Computed values

lanthanum lutetium nitride LaLuN2 (#123), (110) surface plane, 12.4 Å film by GGA-PBEsol (remark: doubtful: the k-points may have missed a band edge, or a crossing of bands) → ionization potential (IP) 2.33 eV
cadmium tantalum vanadium oxide CdTaVO6 (#8), (010) surface plane, 3.7 Å film by GGA-PBEsol → surface energy per unit area 0.69 J/m2
fcc Ca by GGA-PBE → compression modulus 17 GPa; vs experiment: bulk modulus 17.5 GPa (298 K)
thallium oxide Tl2O (#166), two-dimensional (2D) nanosheet, 1 layer by HSE03 → calculated lowest direct bandgap 1.286 eV
Al7P3SbAs3 (P1) by GGA-PBE (remark: doubtful) → m_e* 0.33 m₀
SiO2, (110)-oriented film, about 11 Å thick, with S for the outermost O by GGA-PBE → ionization potential (IP) 6.76 eV
rutile HfO2 (P42/mnm), (001) surface, 6.4 Å film by GGA-PBE → CBM depth below vacuum 2.16 eV; vs experiment: HfO2 (phase not stated): electron affinity 2.7 eV
β-ZrNCl, two-dimensional (2D) nanosheet, 2 layers by HSE → calculated bandgap 2.82 eV; vs experiment: bulk ZrNCl (R-3m): band gap 3.0 eV
hafnium zirconium titanium nitride HfZrTiN3 (#44), (010) surface plane, 4.4 Å film by PET-MAD-S 1.6 (machine-learned potential) → surface energy per unit area 1.51 J/m2
cobalt nickel tin sulfide CoNi2Sn2S2 (#12) by r²SCAN → magnetization M 0.22 μ_B/atom
3R-Nb2CS2, Ta substitutional on Nb, 12.5% Ta by GGA-PBE → density of electronic states g(E) within roughly 0.4 eV on either side of the Fermi level 0.284 states/eV per atom
B27 TiSi(001) slab, 9.9 Å film by PET-OMat-S (machine-learned potential) → surface energy per unit area 2.31 J/m2